Computed values

## tetragonal TiRh2Al3 (space group P4/mmm, #123), (001) plane strained biaxially by +1.5%
HISS results
computed energy gap: 0.00 eV

## rhombohedral Gd3Sc3TeO12 (space group R3, #146)
GGA-PBEsol results
average volume per atom: 12.6 A^3/atom

## Ni2TaPO7 (space group Cm)
OFR2 results
remark: not the ground state
highest spin magnetic moment among all atomic sites: 1.654 Bohr magnetons

## trigonal CdSn2Se3 (space group P-3m1, #164)
MACE-MPA-0 (machine-learned potential) results
softest optical mode frequency at q = 0 (negative if unstable): 52.90 cm-1

## monoclinic Sn2Bi2S5 (space group Cm, #8)
GGA-PBEsol results
computed energy gap: 0.00 eV

## tetragonal Ca2MgNP (space group P4/mmm, #123)
WC results
average volume per atom: 18.4 A^3/atom

## pseudobrookite magnesium dititanate
r²SCAN results
remark: without LO-TO splitting
ω_max(Γ): 790 cm-1
observed: highest zone-centre phonon = 784 cm⁻¹ (at room temperature, by Raman spectroscopy, on a powder)

## trigonal Fe2Ga2Ge (space group P-3m1, #164)
HSE06 results
remark: not the ground state
B0: 82 GPa